Task: estimate the PBE+D3(BJ) result for ReSSe in P6₃mc.
Answer: lowest ω_opt(Γ) (< 0 if imaginary) 24.86 cm⁻¹

Q: What does r²SCAN give for c-Na₃SbS₄?
A: The E_f is -0.9 eV atom⁻¹.

Q: What does GGA-PBE give for La2HfN2Se2 in P-6m2?
A: The volume per atom is 22 Å3/atom.

Task: estimate the PBE+D3 result for CdCl₂ in R3̄m.
Answer: calculated direct gap Eg,dir 3.642 eV
Experimentally, it has a band gap of 6.4 eV (single crystal, near-normal-incidence reflectance).

Q: What does GFN1-xTB (tight binding) give for In2Ga2AlP5 in R3m?
A: The volume per atom is 24 Å3/atom.

Task: estimate the GGA-PBEsol result for a two-dimensional crystal of W₂MoS₅Se (-1% uniaxial strain along a shortest lattice vector).
Answer: strain energy Es 1.329 meV/atom and uniaxial stress (tension positive) -1.429 N/m

Q: What does WC give for rocksalt LaN?
A: The volume per atom is 18 Å3/atom.
When it is measured, the volume is 18.30 Å³/atom (diffraction).

Task: estimate the GGA-PBEsol result for ZrNbSi4 in Amm2.
Answer: volume per atom 15 Å3/atom

Task: estimate the PBE0 result for MgCd₂ZnTe₄ in Cm.
Answer: calculated direct gap Eg,dir 2.579 eV

Q: What does GGA-PBEsol give for Cd2SSe in P-4m2?
A: The density is 5.266 g/cc, the average distance from each atom to its closest neighbor is 2.561 Å, the a is 4.215 Å, the c-axis lattice parameter is 5.961 Å and the mean Cd-site bond distance (CN = 4) is 2.582 Å.

Q: What does PET-OMat-S (machine-learned potential) give for Fe6AlAsN2 in I-42m?
A: The E_f is -0.2 eV atom⁻¹.

Q: What does MACE-MPA-0+D3(BJ) (machine-learned potential) give for AlGaP₂Se₈ in C2?
A: The volume per atom is 25 Å3/atom.

Q: What does LDA give for SnGe₄Te₅ in Cm?
A: The volume per atom is 27 Å3/atom.

Q: What does SevenNet-l3i5 (machine-learned potential) give for BaPbTi2O6 in P4/mmm?
A: The volume per atom is 13 Å3/atom.

Task: estimate the PBE0 result for orthorhombic perovskite BaTiO₃.
Answer: calculated direct gap Eg,dir 4.701 eV
In experiments on BaTiO3 (tetragonal, P4mm), the smallest direct gap is 3.13 eV (single crystal, 298 K, from k^2 extrapolation, optical absorption edge).

Q: What does HSE06@PBE give for W₂SeTe₃ in P3̄m1 (at 2 GPa) (remark: doubtful: the step to a band edge, which was taken from another method's bands, may not hold here)?
A: The calculated VBM–CBM gap is 0.8 eV.